When α-quartz SiO2 is calculated with non-SCC DFTB (tight binding), the Debye temperature derived from elastic moduli is 505.6 K. Experimentally, it has a Debye temperature of 563 K (from elastic constants, acoustic-resonance spectroscopy).
When Mg3ZnO4 (Cmmm) is calculated with PET-OMAD-S (machine-learned potential), the Debye temperature derived from elastic moduli is 767.3 K.
When 4H-Ge (P6_3/mmc) is calculated with r²SCAN, the Debye temperature derived from elastic moduli is 376.1 K. Experimentally, Ge (Fd-3m) has a Debye temperature of 374 K (compiled low-temperature limit).
We ran PET-MAD-S 1.6 (machine-learned potential) on LaTe (Pm-3m) and found that its Debye temperature derived from elastic moduli is 184.8 K. As measured, LaTe (NaCl type, Fm-3m) has a Debye temperature of 175 K (calorimetric, from specific heat at helium temperatures).
We ran GGA-PBE on rocksalt ZrB (Fm-3m) and found that its Debye temperature derived from elastic moduli is 515.2 K.
When ordered Sn0.75Si0.25O2 (R-3) is calculated with GGA-PBE, the Debye temperature derived from elastic moduli is 604.8 K.
When Al2In4As5Sb (P1) is calculated with PET-OMat-S+D3(BJ) (machine-learned potential), the Debye temperature derived from elastic moduli is 248.1 K.
We ran GGA-PBE on GaIn2Sb3 (Cm) (remark: doubtful) and found that its Debye temperature derived from elastic moduli is 201.8 K.
When Si3P4 (P63) is calculated with PET-OMat-S (machine-learned potential), the Debye temperature derived from elastic moduli is 472.4 K.
We ran GGA-PBE on ordered GaP0.25As0.5Sb0.25 (Amm2) (remark: doubtful) and found that its Debye temperature derived from elastic moduli is 313.5 K.
When Al2YN3 (P2_1/m) is calculated with GGA-PBEsol, the Debye temperature derived from elastic moduli is 720.9 K.
We ran PET-MAD-S 1.6 (machine-learned potential) on ordered Ge1.5Si1.5N4 (Cc) and found that its Debye temperature derived from elastic moduli is 764.3 K.
We ran GGA-PBEsol on ordered NiS0.5Se0.5 (R-3m) and found that its Debye temperature derived from elastic moduli is 353.7 K.
We ran PBE+D3 on GaAlPSb (P3m1) and found that its Debye temperature derived from elastic moduli is 335.1 K.
We ran MACE-MPA-0 (machine-learned potential) on NiMn3N (P-4m2) (remark: doubtful) and found that its Debye temperature derived from elastic moduli is 541.1 K.
We ran PET-OMat-S (machine-learned potential) on SiGe (P63/mmc) and found that its Debye temperature derived from elastic moduli is 226.5 K.